DFT results

## SmSF [P4/nmm]
PBEsol results
unit cell dimension a: 3.852 angstrom
unit-cell edge length c: 6.832 angstrom
mass per unit volume: 6.598 g cm⁻³
nearest-neighbor distance averaged over all atoms: 2.595 angstrom
measured: a = 3.85 Å (PbFCl type), density 6.49 g/cm³ (tetragonal PbFCl type, X-ray density)

## CrRh3 [Pm-3m], -2% biaxial strain in the (001) plane
PBEsol results
magnetization M: 0.3 μB/atom

## AlCo4Nb3 [P4/mmm, #123]
PBEsol+DMFT results
largest lasting magnetic moment of any d shell in the paramagnetic regime: 0.202 μB
instantaneous d-shell moment (maximum over sites): 1.741 μB
quasiparticle mass enhancement 1/Z: 1.391

## c-trihafnium tetranitride
LDA results
calculated band gap: 0.9 eV
measured: band gap 1.8 eV (cubic (c-Hf3N4))

## ZnPbTe2 [I-42d, #122]
r²SCAN0 results
calculated minimum direct band gap: 2.548 eV

## MgIn2HfO6 [R-3]
PBEsol results
m_e*: 0.32 m₀

## ordered Mg0.5Zn0.5O [P3m1, #156], under uniaxial strain of +1.5% in the [11-20] direction
PBEsol results
strain-induced change in total energy: 0.916 meV per atom
longitudinal stress in uniaxial tension (+) or compression (−): 1.706 GPa

## CuNi6Os [P4/mmm, #123]
PBEsol results
ΔE_f: 0.1 eV/atom

## Rb2SiH6 [Fm-3m]
AM05 results
calculated band gap: 2.0 eV

## GaFePdHf [F-43m, #216]
PBEsol results
remark: not the ground state
density of states within about 0.2 eV of the Fermi energy: 0.471 states/eV per atom
average electron speed at the Fermi level: 3.500 10⁵ m/s
spin polarization around the Fermi energy: 48.07 %
arithmetic mean of the Voigt and Reuss shear moduli: 47.44 GPa
E_VRH: 130.6 GPa
elastic tensor component C11: 209.6 GPa

## Sn2Zr2S7Se [P3m1]
PBEsol results
m_e*: 0.65 m₀

## Pt2NiCo4Ru [R-3m, #166]
BEEF-vdW results
magnetization M: 1.3 μB/atom

## Sn2Co3S2 [R-3m, #166]
r2SCAN results
density of states within about 0.2 eV of the Fermi energy: 0.295 states/eV per atom
spin polarization around the Fermi energy: 98.19 %
maximum site-projected spin moment: 0.412 μB
measured: ordered moment 0.32 μB (rhombohedral shandite-type, kagome Co layers, single crystal, for Co, 2 K, bulk magnetization)

## Pt2Rh3Al5 [P4/mmm]
PBEsol results
density of states within about 0.2 eV of the Fermi energy: 0.412 states/eV per atom

## Zn5Pb3S6Te2 [P3m1, #156]
PBEsol results
ΔE_f: -0.5 eV/atom

## HfPbRb2Se4 [P2/m, #10]
PET-OMat-S (machine-learned potential) results
mean atomic volume: 31 A^3/atom

## ordered Mg0.5Hg0.5Te [Pmn21, #31], under uniaxial strain of +0.75% in the [010] direction
HSE06 results
mean atomic volume: 35 A^3/atom

## ordered Cs0.5Rb0.5LiCdTe2 [C222, #21]
r2SCAN results
m_e*: 0.20 m₀

## Pd4Os3 [C2/m, #12], using the Fe3Pd4 cell parameters
r2SCAN results
θ_D from the mean sound velocity: 397.1 K

## NiPt6In [P4/mmm]
MACE-MPA-0 (machine-learned potential) results
mean atomic volume: 16 A^3/atom

## C14 TiCr2 [P63/mmc], -3% biaxial strain in the (0001) plane
HISS results
density of states within about 0.4 eV of the Fermi energy: 0.418 states/eV per atom
strain-induced change in total energy: 26.93 meV per atom
⟨σ_∥⟩ (tension positive): -11.22 GPa

## Pd5Co [R32, #155], (0001) in-plane biaxial strain of -2%
SevenNet-0 (machine-learned potential) results
strain-induced change in total energy: 11.36 meV per atom
⟨σ_∥⟩ (tension positive): -6.463 GPa

## CdCrSi4O10 [P4/ncc], on the lattice of MgCrSi4O10
HSE06 results
calculated band gap: 3.7 eV

## LaCr2Si2 [I4/mmm], +0.8% uniaxial strain along [110]
PBEsol results
density of states within about 0.2 eV of the Fermi energy: 0.520 states/eV per atom
maximum site-projected spin moment: 2.247 μB
strain-induced change in total energy: 0.561 meV per atom
longitudinal stress in uniaxial tension (+) or compression (−): 1.290 GPa

## Pb2SrAs2 [P-3m1, #164]
PBEsol results
lowest zone-centre optic mode frequency (negative when imaginary): 50.68 1/cm

## AgZrLaN [Cmcm, #63]
PBEsol results
density of states within about 0.2 eV of the Fermi energy: 0.653 states/eV per atom

## Ti2HfB4 [Immm, #71]
PBEsol results
lowest zone-centre optic mode frequency (negative when imaginary): 210.9 1/cm

## Ti2AsPSe8 [C2/m, #12], biaxially strained by -3.6% in the (001) plane, cell otherwise fixed
mBEEF results
density of states within about 0.4 eV of the Fermi energy: 0.305 states/eV per atom

## NiCo3 [Pmmn, #59]
PBEsol results
density of states within about 0.2 eV of the Fermi energy: 0.706 states/eV per atom
spin polarization around the Fermi energy: -53.10 %
maximum site-projected spin moment: 1.675 μB

## ordered TiS0.5Se1.5 [P2/m, #10]
rVV10 results
energy difference ΔE with respect to the Pmm2 ordered configuration: -7.138 meV per atom

## Cu5In [P-3m1, #164]
TM results
density of states within about 0.2 eV of the Fermi energy: 0.286 states/eV per atom

## ordered Ga0.125Al0.875Sb0.25As0.75 [Pm, #6]
PET-OMAD-S (machine-learned potential) results
mean atomic volume: 24 A^3/atom